## Hf2SnH (I4/mcm)
DFT-PBEsol results
mean atomic volume: 16.5 Å3/atom

## O3-NaScO2
DFT-PBEsol results
mean atomic volume: 11.6 Å3/atom
lab value: volume 11.77 Å³/atom (diffraction)

## WO2Br2 (Fmm2)
r2SCAN+D4 results
mean atomic volume: 22.5 Å3/atom

## LiCaAs (Pnma)
DFT (r2SCAN) results
mean atomic volume: 20.5 Å3/atom

## Pr3Ta2N6 (I4/mmm)
DFT (r2SCAN) results
mean atomic volume: 14.9 Å3/atom

## Rb2AuIrBr6 (Fm-3m)
r2SCAN+rVV10 results
mean atomic volume: 29.1 Å3/atom

## Ac2C2I (P3121)
DFT-PBEsol results
mean atomic volume: 25.2 Å3/atom

## K2SiTe4 (P-1)
r2SCAN+rVV10 results
mean atomic volume: 37.7 Å3/atom

## CsY3Zn4Te2 (P6_3/mmc)
DFT (r2SCAN) results
mean atomic volume: 27.7 Å3/atom

## Lu2Pt (Pnma)
DFT (r2SCAN) results
mean atomic volume: 23.1 Å3/atom

## Mg7H10F4 (C2/m)
hybrid DFT (HSE06) results
mean atomic volume: 15.7 Å3/atom

## CaZr2TiN4 (Cmmm)
DFT (r2SCAN) results
mean atomic volume: 11.8 Å3/atom

## Rb2C6H (R-3m)
r2SCAN+rVV10 results
mean atomic volume: 15.8 Å3/atom

## ScTiN2 (P4/mmm)
DFT (r2SCAN) results
mean atomic volume: 10.3 Å3/atom

## SrMg4 (I4/mmm)
DFT (r2SCAN) results
mean atomic volume: 29.8 Å3/atom
lab value: SrMg4 (P63/mmc): volume 30.15 Å³/atom (diffraction)

## K2Li5Sb2 (P-3m1)
DFT-PBEsol results
mean atomic volume: 27.6 Å3/atom

## SrCo2Al9 (P6/mmm)
DFT (r2SCAN) results
mean atomic volume: 17.3 Å3/atom

## ZnB2N2 (R-3m)
r2SCAN+rVV10 results
mean atomic volume: 10.6 Å3/atom

## LiGaO2 (I41/amd)
hybrid DFT (HSE06) results
mean atomic volume: 8.6 Å3/atom
lab value: LiGaO2 (Pna21): volume 10.75 Å³/atom (diffraction)

## CaMgTi2N4 (R-3m)
DFT (r2SCAN) results
mean atomic volume: 10.6 Å3/atom

## Ca2ThHfAs4 (P2/m)
r2SCAN+rVV10 results
mean atomic volume: 24.9 Å3/atom

## LiGeClF2 (P2_1/m)
r2SCAN+rVV10 results
mean atomic volume: 16.5 Å3/atom

## CaPt2Au3 (P6/mmm)
DFT (r2SCAN) results
mean atomic volume: 19.6 Å3/atom

## CaSnBi2 (P4/mmm)
DFT (r2SCAN) results
mean atomic volume: 29.5 Å3/atom